Simulation summary

Formula & Symmetry & Case & Functional & Remark & Result & experiment \\
\hline
Ba2Zn4Ga3Ge & C222 & - & r2SCAN meta-GGA & - & lattice constant a 6.342 Å; lattice constant b 6.344 Å; lattice constant c 10.90 Å & - \\
BaPdZn2 & R3m, #160 & point defect Hg_Zn (site 2 of 2), 1 in 16 & r2SCAN meta-GGA & - & lattice constant a 4.473 Å; lattice constant c 16.98 Å; mean distance from the doped site to its 6 nearest neighbours 2.809 Å; change in volume per atom 0.915 % & - \\
IrAs3 & Im-3 & Co substituting for Ir, 1 in 8 & r2SCAN meta-GGA & - & lattice constant a 8.481 Å; mean distance from the doped site to its 6 nearest neighbours 2.373 Å; change in volume per atom -1.174 % & - \\
monoclinic AlNbO4 & C2/m & Ir substituting for Nb, 16.7% Ir & HSE06 hybrid DFT & - & lattice constant a 12.10 Å; lattice constant b 3.777 Å; lattice constant c 6.413 Å; mean distance from the doped site to its 6 nearest neighbours 1.957 Å; change in volume per atom -0.268 % & - \\
Li3SbNi2O6 & C2/m, #12 & - & r2SCAN meta-GGA & - & lattice constant a 5.171 Å; lattice constant b 8.954 Å; lattice constant c 5.125 Å & a = 5.183, b = 8.968, c = 5.158 Å (powder, X-ray diffraction, on the paper's own axes) \\
Ni3C & R-3c & Re substituting for Ni, 1 in 24 & r2SCAN meta-GGA & - & lattice constant a 4.569 Å; lattice constant c 12.90 Å; mean distance from the doped site to its 2 nearest neighbours 1.964 Å; change in volume per atom 1.649 % & - \\
Hf2Co6B & P4/mmm, #123 & point defect Zr_Hf, 1 in 8 & r2SCAN meta-GGA & - & lattice constant a 3.815 Å; lattice constant c 7.304 Å; mean distance from the doped site to its 12 nearest neighbours 2.668 Å; change in volume per atom 0.198 % & - \\
FrMnBr3 & P63/mmc & Te substituting for Br, 1 in 18 & r2SCAN meta-GGA & not the ground state & lattice constant a 7.787 Å; lattice constant c 6.576 Å; mean distance from the doped site to its 2 nearest neighbours 2.719 Å; change in volume per atom 0.614 % & - \\
LuAl3C3 & P63/mmc, #194 & - & r2SCAN meta-GGA & - & lattice constant a 3.388 Å; lattice constant c 17.04 Å & - \\
CsK4CuO2Se & P4/mmm & N substituting for O, 1 in 8 & r2SCAN meta-GGA & - & lattice constant a 5.314 Å; lattice constant c 9.346 Å; mean distance from the doped site to its nearest neighbour 1.728 Å; change in volume per atom 0.774 % & - \\
indium bismuthide & P4/nmm, #129 & point defect Y_In, 1 in 16 & DFT (PBEsol) & - & lattice constant a 4.937 Å; lattice constant c 4.774 Å; mean distance from the doped site to its 12 nearest neighbours 3.449 Å; change in volume per atom -0.408 % & - \\
TiNi3Si8 & C2/m, #12 & point defect Al_Si (site 2 of 4), 1 in 24 & r2SCAN meta-GGA & - & lattice constant a 6.457 Å; lattice constant b 3.729 Å; lattice constant c 13.98 Å; mean distance from the doped site to its 10 nearest neighbours 2.570 Å; change in volume per atom 0.340 % & - \\
TiGaF6 & R-3, #148 & point defect Co_Ti, 1 in 4 & r2SCAN meta-GGA & - & lattice constant a 5.049 Å; lattice constant c 13.42 Å; mean distance from the doped site to its 6 nearest neighbours 2.032 Å; change in volume per atom -0.642 % & - \\
TiNb3C2As2 & P3m1 & - & r2SCAN meta-GGA & - & lattice constant a 3.307 Å; lattice constant c 11.88 Å & - \\
Hf2Ti5N7 & R-3m, #166 & point defect P_N (site 4 of 4), 4.76% P & r2SCAN meta-GGA & - & lattice constant a 3.092 Å; lattice constant c 52.79 Å; mean distance from the doped site to its 6 nearest neighbours 2.362 Å; change in volume per atom 2.919 % & - \\
Zn2Mo3O8 & P63mc, #186 & point defect Sn_Zn (4-fold site), 1 in 4 & r2SCAN meta-GGA & doubtful: this method may have relaxed the cell to another structure than the given one & lattice constant a 5.769 Å; lattice constant c 10.57 Å; mean distance from the doped site to its 4 nearest neighbours 1.940 Å; change in volume per atom 2.371 % & - \\
Al4Ta2C5 & C2/m, #12 & - & r2SCAN meta-GGA & - & lattice constant a 5.650 Å; lattice constant b 3.262 Å; lattice constant c 13.51 Å & - \\
Pd5Se2 & C2/c & - & r2SCAN meta-GGA & - & lattice constant a 13.72 Å; lattice constant b 6.071 Å; lattice constant c 5.537 Å; density 9.966 g/cm³; mean distance to the nearest neighbour 2.488 Å; β of the conventional cell 94.41 ° & - \\
trigonal barium disilicide & - & point defect Na_Ba, 5.56% Na & r2SCAN meta-GGA & - & lattice constant a 4.040 Å; lattice constant c 5.398 Å; mean distance from the doped site to its 6 nearest neighbours 3.253 Å; change in volume per atom -0.471 % & - \\
magnesium zirconate & R-3, #148 & point defect Li_Mg, 1 in 8 & r2SCAN meta-GGA & - & lattice constant a 5.347 Å; lattice constant c 14.11 Å; mean distance from the doped site to its 6 nearest neighbours 2.229 Å; change in volume per atom 0.342 % & - \\
MgZn2O3 & P-3m1, #164 & point defect Mn_Zn (site 2 of 2), 1 in 16 & r2SCAN meta-GGA & - & lattice constant a 3.009 Å; lattice constant c 14.74 Å; mean distance from the doped site to its 6 nearest neighbours 2.168 Å; change in volume per atom 0.527 % & - \\
Ti4ZnAl11 & P4mm & Ga substituting for Al (site 6 of 7), 9.09% Ga & r2SCAN meta-GGA & - & lattice constant a 3.878 Å; lattice constant c 16.42 Å; mean distance from the doped site to its 12 nearest neighbours 2.765 Å; change in volume per atom -0.342 % & - \\
Sr2MgSb2 & Cmc21, #36 & - & DFT (PBEsol) & - & lattice constant a 4.754 Å; lattice constant b 17.71 Å; lattice constant c 7.869 Å; density 4.441 g/cm³; mean distance to the nearest neighbour 3.033 Å; mean distance from Mg to its 4 nearest neighbours 2.904 Å & - \\
WTi2IrO8 & Cmm2, #35 & - & r2SCAN meta-GGA & - & lattice constant a 6.613 Å; lattice constant b 6.648 Å; lattice constant c 5.863 Å & - \\